Simulation summary

| Formula | Space group | experiment | Theory | Result |
|---|---|---|---|---|
| Ruddlesden-Popper K₃Cu₂F₇ | - | - | r2SCAN | single-crystal elastic constant C11 83.9 GPa; single-crystal elastic constant C12 39.7 GPa; single-crystal elastic constant C13 44.8 GPa; single-crystal elastic constant C33 108 GPa; single-crystal elastic constant C44 19.9 GPa; single-crystal elastic constant C66 26.3 GPa |
| C₁₀H₁₉NO | P2₁ | - | r2SCAN+rVV10 shifted to the HSE06 gap | index of refraction at 589 nm for light polarized perpendicular to the ab-plane 1.59; b-axis refractive index at 589 nm 1.60; refractive index na at 589 nm 1.65 |
| Ho6Mn23 | Fm-3m | volume 16.20 Å³/atom (diffraction) | r2SCAN | mean atomic volume 17.6 Å3/atom |
| C₁₈H₉Cl₂N₃O₃ | P1̄ | - | r2SCAN+rVV10 shifted to the HSE06 gap | direct absorption edge (α = 1 μm⁻¹) 3.98 eV; calculated absorption onset relative to the band gap 0.06 eV; direct absorption edge (α = 10 μm⁻¹) 4.17 eV; coefficient of direct absorption for 589 nm light 0.00 per μm; photovoltaic efficiency limit of a 0.5 μm film from direct optical transitions 0.0 % |
| ordered Ba₂NI₀.₂Cl₀.₈ | R3̄m | - | r2SCAN+rVV10 | barium 5p occupation number per atom 5.9; occupied Ba 5p band centre relative to the VBM -12.62 eV; nitrogen 2p occupation number per atom 4.8; occupied N 2p band centre relative to the VBM -0.49 eV; iodine 5p occupation number per atom 5.7; occupied I 5p band centre relative to the VBM -3.26 eV |
| FrCmSe₄ | P4/nbm | - | r2SCAN+rVV10 | effective mass of holes in the a–b plane 0.40 m0 |
| KBPO₄F | Cc | - | r2SCAN shifted to the HSE06 gap | direct absorption edge (α = 1 μm⁻¹) 8.80 eV; calculated absorption onset relative to the band gap 0.57 eV; direct absorption edge (α = 10 μm⁻¹) 9.94 eV; coefficient of direct absorption for 589 nm light 0.00 per μm; photovoltaic efficiency limit of a 0.5 μm film from direct optical transitions 0.0 % |
| Bi₂SiO₅ | Cmc2₁ | - | r2SCAN | effective mass of holes in the a direction 0.74 m0; hole effective mass along b 2.8 m0; hole eff. mass (c direction) 5.3 m0 |